DFT results

1. NaMg2InSe4 (I-42m), (100) surface, 15.6 Å film: BEEF-vdW (remark: doubtful: it includes the strain energy of another functional's geometry) surface formation energy 0.6 J m-2
2. HfNb2CN2 (110) surface (I4mm), thickness t = 11.1 Å: DFT-r2SCAN work function φ 2.9 eV
3. NbPd12Al3 (P4/mmm): WC near-Fermi-level density of states (DOS, window half-width ≈ 0.4 eV) 0.564 states/eV per atom
4. Na3POS3 (Cmc21), Se substituting for O, 1 in 4: DFT-HSE06 calculated largest energy gap near the Fermi level 3.301 eV, calculated HOMO-LUMO gap 3.301 eV
5. NbMoN (11-20) surface (P3m1), thickness t = 6.2 Å: WC near-Fermi-level density of states (DOS, window half-width ≈ 0.2 eV) 0.655 states/eV per atom
6. Sr7In3O2 (P2/m): DFT-HSE06 near-Fermi-level density of states (DOS, window half-width ≈ 0.4 eV) 0.342 states/eV per atom
7. NiBi2F8, 2D form: SCAN+rVV10 highest spin moment of any atom 1.778 Bohr magnetons
8. TiW (R3), point defect Ta_W (12-fold site), substituted fraction x = 1/16: r2SCAN+SOC near-Fermi-level density of states (DOS, window half-width ≈ 0.4 eV) 0.953 states/eV per atom
9. MnPdNiGa (100) surface (I-4m2), thickness t = 7.6 Å: DFT-r2SCAN work function φ 4.4 eV
10. pyrite-type PbO2 (Pa-3), point defect Al_Pb, substituted fraction x = 1/16: r2SCAN+rVV10 M_tot per cell 1.069 Bohr magnetons, highest spin moment of any atom 0.489 Bohr magnetons
11. PtAu8 (I4/mmm), (001) surface, 8.1 Å film: DFT-r2SCAN work function φ 5.1 eV
12. Ru2AlP (100) surface (Cmcm), thickness t = 6.1 Å: DFT-r2SCAN work function φ 4.5 eV
13. CaSnP2O8 (C2/m), point defect As_P, substituted fraction x = 1/6: DFT-HSE06 a-axis length 8.092 Å, lattice parameter b 5.314 Å, length of lattice vector c 7.228 Å, avg. dopant–NN distance (4 neighbors) 1.679 Å, relative change in volume per atom 1.207 %
14. Rb2Na2Cd2Te3Se (Pm): vdW-DF-cx cell volume per atom 34 Å3/atom
15. RhPtNiGa (110) surface (F-43m), thickness t = 4.2 Å: PET-OMat-S (machine-learned potential) surface formation energy 1.5 J m-2
16. Mg2AgO6I (R3): DFT-r2SCAN calculated largest energy gap near the Fermi level 2.102 eV, calculated HOMO-LUMO gap 1.233 eV
17. La2Pt2GaGe5 (Amm2): WC (remark: doubtful: it includes the strain energy of another functional's geometry) LaPtGa3–LaPtGe3 mixing energy (I4mm endmembers as reference) -9.899 meV per atom
18. AlSb (Cmcm): HSE12 cell volume per atom 23 Å3/atom [experiment: AlSb (F-43m): volume = 28.86 Å³/atom (diffraction)]
19. AgAlSnSe4 (Imma), point defect Sb_Se (next to 1 Ag, 2 Al and 1 Sn), substituted fraction x = 1/16: SevenNet-l3i5 (machine-learned potential) substitutional energy 1.2 eV
20. Cd2Zn3S2Te3 (R3m): Stillinger-Weber (force field) (remark: without LO-TO splitting) highest phonon wavenumber at q = 0 (without LO–TO splitting) 416 cm-1
21. Ba2Cu3O5 (100) surface (Cmmm), thickness t = 4.0 Å: DFT (LDA) (remark: doubtful: it includes the strain energy of another functional's geometry) surface formation energy 1.1 J m-2
22. BaHgSnS4 (Ama2), point defect Nb_Sn, substituted fraction x = 1/4: r2SCAN+D3(BJ) M_tot per cell 1 Bohr magnetons, highest spin moment of any atom 0.460 Bohr magnetons
23. Hf3Co2Cu3 (P31m), Ir substituting for Co, 1 in 6: DFT-r2SCAN a-axis length 6.678 Å, length of lattice vector c 3.212 Å, avg. dopant–NN distance (9 neighbors) 2.677 Å, relative change in volume per atom 1.996 %
24. ScPt2In (P4/mmm), (110) surface, 12.1 Å film: r2SCAN+SOC calculated electronic band gap 0.0 eV
25. Co2Cu2Al (R-3m): DFT-r2SCAN cell volume per atom 11 Å3/atom
26. WSi2O6 (001) surface (C2/c), thickness t = 4.8 Å: BLYP near-Fermi-level density of states (DOS, window half-width ≈ 0.2 eV) 0.294 states/eV per atom
27. RhSn4 (110) surface (Ccce), thickness t = 11.1 Å: DFT (LDA) work function φ 4.4 eV
28. Rb2In2As2O (010) surface (C2/m), thickness t = 10.7 Å: DFT-HSE06 average nearest-neighbor distance 2.481 Å, separation of the film's two opposite outermost atomic planes 9.014 Å, separation of the closest pair of atoms 2.019 Å
29. V3Mo8 (100) surface (C2/m), thickness t = 9.4 Å: SevenNet-l3i5 (machine-learned potential) surface formation energy 3.0 J m-2
30. MgLaCu2Al (I-4m2), point defect Sr_La, substituted fraction x = 1/5: DFT-HSE06 near-Fermi-level density of states (DOS, window half-width ≈ 0.4 eV) 0.579 states/eV per atom
31. Mg11AuZn2Ga2 (P1), middle pair: BEEF-vdW (remark: doubtful: it includes the strain energy of another functional's geometry) binding energy E_b of the defect pair (negative for attraction) -0.105 eV
32. GdOs2Si2 (100) surface (I4/mmm), thickness t = 4.1 Å: DFT-PBEsol work function φ 4.5 eV